At the PBEsol+SOC level, Pt2Pd3Si4 (P3m1) shows a V/N of 15.8 Å³ per atom.
According to r2SCAN meta-GGA, ordered CuAlSi0.5Ge0.5Se4 (C2, #5) has a V/N of 23.5 Å³ per atom.
At the r2SCAN meta-GGA level, TiRuRhTl (F-43m, #216) shows a V/N of 15.9 Å³ per atom.
At the r2SCAN meta-GGA level, PdCr2Te4 (C2/m, #12) (remark: not the ground state) shows a V/N of 24.3 Å³ per atom.
At the r2SCAN meta-GGA level, La2Cu2O5 (Pbam, #55) (under biaxial strain of +2.4% in the (001) plane) shows a V/N of 12.8 Å³ per atom. In experiments on unstrained La2Cu2O5 (Pbam), the volume is 12.52 Å³/atom (296 K, diffraction).
At the r2SCAN meta-GGA level, Mg3BN3 (P4/mmm, #123) (under biaxial strain of +0.75% in the (100) plane) shows a V/N of 10.8 Å³ per atom. Experimentally, unstrained Mg3BN3 (P63/mmc) has a volume of 12.46 Å³/atom (diffraction).
According to SOGGA, ordered Hg0.4Cd0.6S0.8Te0.2 (R3m, #160) (under biaxial strain of +0.75% in the (10-10) plane) has a V/N of 26.6 Å³ per atom.
According to MACE-MPA-0 (machine-learned potential), Ge2ZrSnO6 (P4/mmm, #123) has a V/N of 13.9 Å³ per atom.